Formula, Symmetry, Case, Method, Atomic volume [Å3/atom], observed
Zr3MoN6, Pmn21, -, DFT-r2SCAN, 11, -
tungsten aluminum silicide (W20AlSi9), I422, -, DFT-r2SCAN, 14, -
Zn2Sb2S5, Cmc2_1, -, r²SCAN+rVV10, 23, -
Zr7C2, R-3m, no spin, DFT-r2SCAN, 20, -
strontium aluminum phosphide (Sr3Al5P), Pmmn, -, DFT-r2SCAN, 25, -
aluminum oxide (Al4O5), C2/c, -, DFT-r2SCAN, 11, -
bixbyite dititanium trioxide, Ia-3, -, r²SCAN+U, 11, Ti2O3 (R-3c): volume 10.44 Å³/atom (diffraction)
Mn2NF, I4_1/amd, -, DFT-r2SCAN, 12, -
molybdenum silicide (Mo7Si3), P2/m, -, DFT-r2SCAN, 15, -
TiGaAsO6, Pnc2, -, r²SCAN+rVV10, 10, -
lutetium manganese carbide (LuMnC2), P6_3/mmc, -, DFT-PBEsol, 11, -
IrAg intermetallic, P4/nmm, -, DFT-r2SCAN, 16, -
InZnSbTe, P3m1, -, r²SCAN+rVV10, 32, -
vanadium nickel silicide (V3Ni2Si), Fd-3m, -, DFT-r2SCAN, 12, -
calcium copper antimonide (CaCuSb), P6_3/mmc, -, DFT-r2SCAN, 23, volume 23.29 Å³/atom (diffraction)
ZnTaN2, Pmma, -, DFT-r2SCAN, 13, -